According to HSE06, orthorhombic RbSnI2Cl (Pnma) has a volume of 41.0 Å3/atom.
At the PBE level, orthorhombic TaPt intermetallic (Cmcm) shows a volume of 16.9 Å3/atom.
According to r2SCAN+rVV10, tetragonal cesium tin chloride Cs2SnCl4 (I4/mmm) has a volume of 37.0 Å3/atom.
At the r2SCAN level, orthorhombic rubidium lithium vanadium oxide Rb2LiVO4 (Cmc21) shows a volume of 16.9 Å3/atom. As measured, it has a volume of 17.05 Å³/atom (diffraction).